Computed values

PdCoP in P4/nmm, (100)-oriented surface, 8.9 Å film
functional: r2SCAN+rVV10
specific surface energy: 2.09 J m-2

Pd₂RhNi₇ in C2
functional: HSEsol
remark: doubtful: the cells may be in different spin or electronic states, so their differences needn't come from the stated change
energy of mixing ΔE_mix (reference states: Rh₄Pd and Ni₄Pd, both in space group Immm): -37.12 meV atom⁻¹

YNi5B2 in Immm, Hf substituting for Y, 1 in 4
functional: GGA-PBEsol
energy of substitution: -0.03 eV

V₂Mg₂O₇ in C2/m, P_O (4-fold site), 1 in 21
functional: r2SCAN meta-GGA
total spin moment per cell: 1 Bohr magnetons
maximum spin magnetic moment on a single atom: 0.404 Bohr magnetons

AgNa₄Cl₅ in R-3m, (11-20)-oriented surface, 4.0 Å film
functional: HSE12
electron affinity (EA): 1.99 eV

Al₂GaInS₄Se₂ in Cm
functional: MACE-MPA-0+D3(BJ) (machine-learned potential)
volume per atom: 22.0 Å3/atom

VNiO₄ in Imma, W_V, 1 in 6
functional: GGA-PBEsol
remark: doubtful: the moment doesn't fit the electron count, so bands are partly filled on this k-mesh
near-Fermi-level density of states (DOS, window half-width ≈ 0.4 eV): 0.463 states/eV per atom
degree of spin polarisation around EF: 14.35 %
total spin moment per cell: 3.947 Bohr magnetons
maximum spin magnetic moment on a single atom: 0.771 Bohr magnetons

GaRuV in I4mm, Mn_V, 1 in 9
functional: GGA-PBEsol
energy of substitution: 0.53 eV

Ga₃Ag₄ in Cm
functional: HSE06 hybrid DFT
volume per atom: 17.5 Å3/atom

Pd₁₄MnMg in P4/mmm
functional: r2SCAN+rVV10
near-Fermi-level density of states (DOS, window half-width ≈ 0.4 eV): 1.040 states/eV per atom
degree of spin polarisation around EF: -12.24 %
maximum spin magnetic moment on a single atom: 4.256 Bohr magnetons

Ni₃Pt₃Co in R3m, (11-20)-oriented surface, 6.6 Å film
functional: EAM (force field)
specific surface energy: 2.38 J m-2

Zn₁₅Cu in P-6m2, neutral V_Zn (site 3 of 5), 48-atom cell, Zn-rich
functional: SOGGA
remark: doubtful: it includes the strain energy of another functional's geometry
defect formation energy: 0.43 eV

IrBa₆O₂ in C2/m, Ca_Ba (next to 3 O), 1 in 18
functional: r2SCAN meta-GGA
unit cell dimension a: 14.95 Å
lattice constant b: 4.391 Å
c-axis lattice parameter: 12.16 Å
doped-site bond distance d_avg, averaged over the 3 nearest neighbours: 2.259 Å
volume change per atom: -2.374 %

Tl₃Fr₂I₅ in C2/m
functional: GGA-PBEsol
Debye temperature derived from elastic moduli: 79.25 K

HfFe4Al in F-43m, Zr substituting for Hf, 1 in 4
functional: AM05
remark: doubtful: it includes the strain energy of another functional's geometry
energy of substitution: 0.11 eV

MoW₆ in Fmmm, (100)-oriented surface, 7.9 Å film
functional: r2SCAN+SOC
specific surface energy: 4.11 J m-2

Zn₂RuSi in P6₃/mmc
functional: GGA-PBEsol
formation energy from the elements: -0.25 eV per atom

MnPbLi₂Cl₆ in R-3
functional: HISS
theoretical band gap Eg: 4.88 eV

Cu₄Au₂Pt₃ in C2/m, (100)-oriented surface, 16.0 Å film
functional: GGA-PBEsol
near-Fermi-level density of states (DOS, window half-width ≈ 0.2 eV): 0.532 states/eV per atom

ZnMgSe₂ in Pmn2₁
functional: DFT-LDA
⟨ε∞⟩: 6.010
mean long-wavelength refractive index: 2.452

Pd₅Fe₃ in P4/mmm, (110)-oriented surface, 7.6 Å film
functional: r2SCAN meta-GGA
electron work function: 4.60 eV

RuPdGa2 in Fm-3m, (110) surface, 10.7 Å film
functional: BEEF-vdW
remark: doubtful: it includes the strain energy of another functional's geometry
specific surface energy: 1.03 J m-2

PrAlGe in I41md
functional: GGA-PBEsol
volume per atom: 21.6 Å3/atom
experiment: volume = 22.07 Å³/atom (diffraction)

TiHf₅CN₅ in Pm, neutral V_N (site 1 of 5), 24-atom cell, from the pure elements
functional: GGA-PBEsol
defect formation energy: 3.21 eV

RbCO₂ in Pbam, (010)-oriented surface, 11.3 Å film
functional: SevenNet-0+D3(BJ) (machine-learned potential)
specific surface energy: 1.26 J m-2

Y₂CaTe₃ in Immm, (010)-oriented surface, 12.2 Å film
functional: r2SCAN meta-GGA
near-Fermi-level density of states (DOS, window half-width ≈ 0.2 eV): 0.516 states/eV per atom

MnCo in P-3m1, (10-10) surface, 10.6 Å film
functional: MEAM (force field)
specific surface energy: 1.63 J m-2

dolomite-type MgSrC₂O₆, Si_C, 1 in 8
functional: r2SCAN meta-GGA
theoretical maximum gap around the Fermi energy: 5.327 eV
theoretical gap between the highest occupied and lowest unoccupied levels: 5.327 eV

Mg3PdAl3Ge2 in P-62m
functional: r2SCAN+rVV10
near-Fermi-level density of states (DOS, window half-width ≈ 0.2 eV): 0.180 states/eV per atom

Al₃Hf₄ in Cmmm, neutral V_Hf (15-fold site), 28-atom cell, Al-rich
functional: PET-OMAD-S (machine-learned potential)
defect formation energy: 2.66 eV

GaCo₂Fe in Fm-3m, Rh_Fe, 1 in 8
functional: PBEsol+DMFT
maximum long-time d-shell magnetic moment in the paramagnetic phase: 2.613 Bohr magnetons
largest unscreened (instantaneous) d-shell local moment: 2.815 Bohr magnetons

CuSiO₃ in Pmma
functional: HSE06+D3(BJ)
remark: not the ground state; doubtful
theoretical maximum gap around the Fermi energy: 3.809 eV
experiment: CuSiO3 (dehydrated dioptase, R-3): band gap = 3.52 eV (powder, 300 K, UV-VIS reflectance)